Crystal  Symmetry  Case  observed  Theory  Remark  Result
NaLaAl2As2  Pm  -  -  PET-OMAD-S (machine-learned potential)  -  bulk modulus K 44 GPa
Cs6OCl4  R-3c  +2% biaxial strain in the (0001) plane  unstrained Cs6OCl4 (R-3c): volume 38.18 Å³/atom (diffraction)  PBE  -  cell volume per atom 42.2 Å³ per atom
chalcostibite CuSbS2  Pnma, no. 62  +0.8% (001) biaxial strain  unstrained CuSbS2 (Pnma): volume 20.69 Å³/atom (diffraction)  PBE  -  cell volume per atom 21.5 Å³ per atom
Nb4AlC3 MAX phase  -  at p = 8 GPa  -  PBEsol  -  density of states within about 0.4 eV of the Fermi energy 0.283 states/eV per atom
Sc2OSeTe  P1, no. 1  -  -  MACE-MPA-0 (machine-learned potential)  -  ΔH_f -2.00 eV/atom
GePb2  P-3m1, no. 164  -  -  PET-OMat-S (machine-learned potential)  -  min. optical phonon freq. at Γ (imag. as negative) 19.00 1/cm
TaWCN  Pmm2, no. 25  -  -  PBEsol  -  ΔH_f -0.76 eV/atom
CdCl2  R-3m, no. 166  +2% (0001) biaxial strain  -  RPBE+D3  -  total (electronic + ionic) dielectric constant 8.1
Y2O3  R-3c, no. 167  -0.8% (11-20) biaxial strain  -  WC  -  elastic strain energy 1.283 meV/atom; ⟨σ_∥⟩ (tension positive) -1.782 GPa
tausonite (SrTiO3)  -  at p = 20 GPa  SrTiO3 (Pm-3m) at ambient pressure: volume 11.91 Å³/atom (diffraction)  rigid-ion Morse (force field)  -  cell volume per atom 11.0 Å³ per atom
H4PF  P6_3mc, no. 186  -  -  PBE  -  electron effective mass m* 0.54 m_e
HP3-SiS2  -  -  -  HSE06@PBE  -  calculated band gap 3.81 eV
Pd2Ni2SiGe3  Pm, no. 6  -  -  MACE-MPA-0 (machine-learned potential)  -  bulk modulus K 125 GPa
Nb3As  Pm-3n, no. 223  [001], [110] shear strain component = +3.38%  -  PBEsol  doubtful  density of states within about 0.2 eV of the Fermi energy 0.461 states/eV per atom
ordered GaSe0.5S0.5  -  isolated sheet, uniaxial Δa/a_0 = +2% at fixed transverse dimensions, with a the shortest lattice vector  -  HSE06  -  calculated band gap 2.71 eV
Sn2Si3  C2/m  +2.4% shear strain between [001] and [010]  -  r2SCAN  -  average nearest-neighbor distance 2.451 angstrom; min. Sn–1NN distance 2.565 angstrom; distance from tin to the furthest atom in its first coordination sphere 2.798 angstrom